How well do first-principles methods describe C8H6ClNO4 (P-1)?

Volume. Calculations give 10.34 Å³/atom with r2SCAN+rVV10. Measurements give 11.35 Å³/atom (293 K, diffraction).